DFT results

When SnIrSe (tin iridium selenide) in P2₁/c, no. 14 (temperature: 300) is calculated with r2SCAN+rVV10, the lattice thermal conductivity along the most conductive direction at 300 K (BTE, r2SCAN) is 15.74 W/mK, the isotope-pure κph at T = 300 K, averaged over directions (BTE, r2SCAN) is 15.96 W/mK, the four-phonon contribution to the total scattering rate of heat-carrying phonons at 300 K (BTE, r2SCAN) is 2.0 %, the phonon mean free path at which the normalized cumulative κL reaches 0.5 (BTE with r2SCAN, T = 300 K) is 120.3 nm, the κ_lat along the a axis at 300 K from the phonon Boltzmann equation in r2SCAN is 15.31 W/mK and the κL along b at 300 K (r2SCAN, phonon BTE) is 15.70 W/mK. We ran r2SCAN meta-GGA on the La-Mg-Hg compound LaMg₁₁Hg in C2/m, no. 12 and found that its calculated VBM–CBM gap is 0.00 eV. When chalcopyrite CdSnAs₂ is calculated with r2SCANh, the net magnetic moment μ is 0.00 μ_B/atom. We ran r2SCAN meta-GGA on the (101̄4) surface plane of RbYO₂ (rubidium yttrium oxide) in R3̄m, no. 166 and found that its surface energy σ is 0.59 J m-2. When the (0001) surface of Nb3AlC2 in P63/mmc (slab: large) is calculated with RPBE, the RPBE-calculated adsorption energy E_ads for OH is -1.62 eV. When Be2PbSiP4 in I-4 is calculated with HSE06 hybrid DFT, the calculated minimum direct band gap is 1.39 eV and the bandgap calculated with spin–orbit coupling (SOC) is 0.57 eV. We ran r2SCAN meta-GGA on OsSi15B8P8 in C2 and found that its atomic volume is 15.2 A^3/atom. When Sc5Si6 in Cmmm is calculated with r2SCAN+rVV10, the enthalpy of formation is -0.78 eV per atom. When the (211) surface plane of Y-Ru compound Y₂Ru in I4/mcm, no. 140 is calculated with RPBE, the adsorption energy of atomic nitrogen at the GGA-RPBE level is -1.83 eV. We ran r2SCAN meta-GGA on neutral V(N) in Ge₂ON₂ in Cmc2₁, no. 36 (N-rich) and found that its ΔEf is 3.12 eV. We ran r2SCAN meta-GGA on HfTiN (hafnium titanium nitride) in P3m1, no. 156 and found that its K0 is 176 GPa. When the (311̄) surface plane of Ca₂V₃O₈ (calcium vanadium oxide) in C2/m, no. 12 (on: anion, u: V 3) is calculated with r2SCAN+U with 3 eV on V, the anion-site hydrogen adsorption energy ΔE_ads is -1.10 eV. When Li₃Cr₂(PO₄)₂F₂ in P1̄, no. 2 is calculated with r2SCAN+U, the K0 is 84 GPa. When Gd₈Lu₇VO₂₄ (gadolinium lutetium vanadium oxide) in P1̄, no. 2 is calculated with r2SCAN meta-GGA, the K0 is 160 GPa. We ran r2SCAN meta-GGA on WO₃ (tungsten oxide) in P4/nmm, no. 129 and found that its atomic volume is 13.9 A^3/atom. When WO3 (P4/nmm) is measured, the volume is 13.83 Å³/atom (diffraction). When Cu₃ZrSe₃ (copper zirconium selenide) in R3̄, no. 148 is calculated with r2SCAN+rVV10, the calculated VBM–CBM gap is 0.00 eV.